VFePd$_{4}$ (Cmmm, #65) was studied in DFT-PBEsol (remark: doubtful), where its net magnetic moment μ equals 0.0 μ_B/atom. Within LDA+SOC, TaNbGaC (Pm, #6) is found to have a calculated band gap of 0.0 eV. Within HSE06+D3, C$_{18}$H$_{4}$F$_{4}$N$_{4}$Te$_{4}$ (P$\bar{1}$, #2) is found to have a calculated band gap of 1.8 eV. Within RS-DDH, Rb$_{2}$K$_{2}$ZnP$_{2}$ (R$\bar{3}$m, #166) is found to have a calculated smallest direct gap of 2.080 eV. Within DFT (LDA), PdAuAg$_{2}$Sn$_{6}$ (P2, #3) (remark: doubtful: it includes the strain energy of another functional's geometry) is found to have a ΔE$_{f}$ of 0.0 eV atom⁻¹. Within r2SCAN+D3(BJ), C$_{20}$H$_{8}$Cl$_{4}$N$_{2}$ (P2$_{1}$/c, #14) (at 1 GPa) is found to have a lowest zone-centre optic mode frequency (negative when imaginary) of 30.83 cm⁻¹. Within PBEsol+SOC, PrRhNiSnSb (P4/nmm, #129) (remark: doubtful: the average over energy may be far from the value at the Fermi level itself, and can even change the other way) is found to have a density of states within about 0.2 eV of the Fermi energy of 2.175 states/eV per atom. Within AM05, WCrFe (Imma) (remark: doubtful: it includes the strain energy of another functional's geometry) is found to have a ΔE$_{f}$ of 0.0 eV atom⁻¹. Within DFT-r2SCAN, MnAl (P4/mmm) is found to have a volume of 13 Å³/atom. Within HSE12s, MnNi$_{2}$ (P2$_{1}$/m, #11) (-3% strain applied along the [100] axis) (remark: doubtful: the cells may be in different spin or electronic states, so their differences needn't come from the stated change) is found to have a net magnetic moment μ of 0.4 μ_B/atom. Within MS0, Mn$_{2}$Zr$_{2}$CGe$_{2}$ (I4/mmm, #139) (remark: doubtful: it includes the strain energy of another functional's geometry) is found to have a ΔE$_{f}$ of -0.5 eV atom⁻¹. TiPtGe (P4/nmm, #129) was studied in PET-OMAD-S (machine-learned potential) (remark: without LO-TO splitting), where its maximum zone-center phonon frequency (no LO-TO splitting) equals 305 cm⁻¹. Within DFT-HSE06, RbYSe$_{2}$ (R$\bar{3}$m, #166) is found to have a calculated smallest direct gap of 3.654 eV. Within DFT-HSE06, LiZrRhSn (F$\bar{4}$3m, #216) is found to have a calculated smallest direct gap of 2.388 eV. Within DFT-HSE06, Ca2LaInS4 (Cmmm) (remark: doubtful: it includes the strain energy of another functional's geometry) is found to have a total-energy difference E − E(ordered P2/m) of -14.08 meV per atom. Within DFT-PBEsol, Fe$_{3}$Pt (P2/m, #10) (at the lattice parameters of Fe$_{3}$Ni) is found to have a net magnetic moment μ of 1.9 μ_B/atom. As measured, unstrained Fe0.75Pt0.25 (Pm-3m) has a saturation moment per atom of 2.15 μB. CaCuFeGe$_{2}$ (I$\bar{4}$m2, #119) (+2.4% biaxial (001) strain at constant perpendicular cell length) was studied in optB88-vdW (remark: not the ground state), where its net magnetic moment μ equals 0.4 μ_B/atom. Within PET-OMat-S (machine-learned potential), Y$_{2}$RuCo$_{3}$ (R$\bar{3}$m, #166) is found to have a Voigt–Reuss–Hill shear modulus of 34.04 GPa, an aggregate Young's modulus Y (VRH) of 92.45 GPa, an elastic tensor component C$_{11}$ of 160.0 GPa, an elastic tensor component C$_{12}$ of 84.58 GPa, an elastic tensor component C$_{13}$ of 84.42 GPa and an elastic tensor component C$_{33}$ of 148.8 GPa. Ga7AlTe2Se6 (P3m1) was studied in DFT (LDA), where its effective mass of electrons equals 0.11 m_e. Within mBEEF, divanadium trisulfide (R$\bar{3}$c, #167) is found to have a volume of 16 Å³/atom. Ti$_{5}$Al$_{11}$ (P4mm, #99) (uniaxial [110] strain of +3.6%, laterally clamped) was studied in DFT-HSE06, where its calculated band gap equals 0.0 eV. MnGeSe4 (C2/m) (spins alternating (110) planes) was studied in DFT-HSE06, where its calculated band gap equals 0.0 eV. CsICl6 (R-3) (-3% biaxial strain in the (0001) plane) was studied in DFT-HSE06, where its calculated band gap equals 3.3 eV. Within DFT-PBEsol, ordered Tl$_{2}$Cd$_{0.5}$Hg$_{0.5}$Te$_{2}$ (P2/m, #10) is found to have a ΔE$_{f}$ of -0.1 eV atom⁻¹.